Calculated properties

M'-yttrium orthotantalate (P2/c, #13) (+1% biaxial strain parallel to (100)) was studied in PET-MAD-S 1.6+D3(BJ) (machine-learned potential), where its volume equals 12.3 Å3/atom. Measurements on unstrained YTaO4 (P2/c) find a volume of 12.22 Å³/atom (diffraction).
Within PBEsol, CoPt3GeSi3 (Pm, #6) (biaxially strained by +2% in the (010) plane, cell otherwise fixed) is found to have an average DOS within approximately ±0.2 eV of the Fermi level of 0.318 states/eV per atom.
Within WC, high quartz (silicon(IV) oxide) (+2.4% biaxial strain parallel to (10-10)) is found to have a calculated E_gap of 5.72 eV. When unstrained SiO2 (hexagonal, P3121) is measured, the band gap is 8.9 eV (direct).
double perovskite barium yttrium niobate was studied in rev-vdW-DF2 (remark: doubtful), where its directional harmonic mean hole mass ⟨1/mh*⟩⁻¹ equals 1.325 m0.